Simulation summary

r²SCAN+U run on Na3Cu(CO3)(PO4) (P21/m) finished: volume = 11.4 Å³ per atom [experiment: volume = 11.52 Å³/atom (300 K, diffraction)]
DFT (r2SCAN) run on Tb2Cr2C3 (C2/m, #12) finished: volume = 13.6 Å³ per atom
DFT (r2SCAN) run on ScFeCo2 (R-3m) finished: volume = 13.6 Å³ per atom
r²SCAN+U run on LaFeGe2O7 (P21/c) finished: volume = 13.0 Å³ per atom
r²SCAN+U run on Li5NiO4 (Aea2, #41) finished: volume = 9.4 Å³ per atom
DFT (r2SCAN) run on Sr3NpO6 (R-3, #148) finished: volume = 17.3 Å³ per atom
DFT (r2SCAN) run on Mn3Se2S4 (P3m1, #156) finished: volume = 20.4 Å³ per atom
r²SCAN+rVV10 run on Ba3S4I2 (C2/m, #12) finished: volume = 35.7 Å³ per atom
DFT (r2SCAN) run on Fe2NiB (I-4, #82) finished: volume = 9.7 Å³ per atom
rev-vdW-DF2 run on Ge3Te4 (R-3m, #166) finished: volume = 27.5 Å³ per atom
DFT (r2SCAN) run on NiRh2Se4 (C2/m, #12) finished: volume = 18.4 Å³ per atom [experiment: volume = 17.75 Å³/atom (diffraction)]
DFT (r2SCAN) run on Rh2As (Fm-3m) finished: volume = 15.4 Å³ per atom
DFT (r2SCAN) run on Sc6Se5 (C2/m, #12) finished: volume = 21.3 Å³ per atom
DFT (r2SCAN) run on Li3Fe3OF7 (Cc, #9) finished: volume = 11.0 Å³ per atom
DFT (r2SCAN) run on orthorhombic GdVO3 finished: volume = 11.5 Å³ per atom
DFT (r2SCAN) run on ZrMnGe (Pnma, #62) finished: volume = 17.1 Å³ per atom
r²SCAN+rVV10 run on La3PI3 (I4_132, #214) finished: volume = 34.6 Å³ per atom [experiment: volume = 34.27 Å³/atom (diffraction)]
DFT (r2SCAN) run on W2Fe3Si (P6_3/mmc, #194) finished: volume = 12.6 Å³ per atom
r²SCAN+rVV10 run on KI (potassium iodide) (Fm-3m, #225) finished: volume = 43.0 Å³ per atom [experiment: volume = 43.78 Å³/atom (diffraction)]
DFT (r2SCAN) run on Cu4P3Se4 (P-1, #2) finished: volume = 20.1 Å³ per atom
r²SCAN+U run on Fe17O18 (P-1, #2) finished: volume = 10.3 Å³ per atom
r²SCANh run on AgFeF5 (C2/c, #15) finished: volume = 14.2 Å³ per atom
DFT (r2SCAN) run on MnFe3Al4 (I4/mmm, #139) finished: volume = 12.8 Å³ per atom
r²SCAN+U run on Ba2VO4 (P2_1/c, #14) finished: volume = 17.3 Å³ per atom
r²SCAN+U run on Li4Fe7O12 (C2/m, #12) finished: volume = 9.7 Å³ per atom
DFT (r2SCAN) run on Mg3V2O8 (Cmce) finished: volume = 10.9 Å³ per atom
r²SCAN+U run on ferroelectric LiTaO3 (R3c) finished: volume = 10.5 Å³ per atom [experiment: volume = 10.57 Å³/atom (293 K, diffraction)]
DFT (r2SCAN) run on CaTi2Bi2O (P4/mmm, #123) finished: volume = 22.3 Å³ per atom
DFT (r2SCAN) run on Sr3ZnSb2O9 (P-3m1) finished: volume = 12.8 Å³ per atom
DFT (r2SCAN) run on LiCaN (Pnma, #62) finished: volume = 14.1 Å³ per atom
hybrid DFT (HSE06) run on chalcopyrite NaPN2 finished: volume = 10.7 Å³ per atom [experiment: volume = 10.78 Å³/atom (diffraction)]
hybrid DFT (HSE06) run on Mn6SbO12 (P-1) finished: volume = 10.3 Å³ per atom